First-principles data

Compound & Space group & Theory & Result & experiment \\
\hline
BaPt$_{2}$Au$_{3}$ & Cmmm, orthorhombic & WC & formation energy -0.48 eV/atom & - \\
Zn$_{2}$Hg$_{2}$SSe$_{3}$ & P3m1, trigonal & DFT-HSE06 & volume 25.4 Å³/atom & - \\
K$_{2}$Pt$_{3}$Se$_{4}$ & Fmmm, orthorhombic & revTPSS & formation energy -0.61 eV/atom & - \\
TiO$_{2}$-II & Pbcn, orthorhombic & PET-OMat-S (machine-learned potential) & volume 10.5 Å³/atom & TiO2 (P42/mnm): volume = 10.41 Å³/atom (diffraction) \\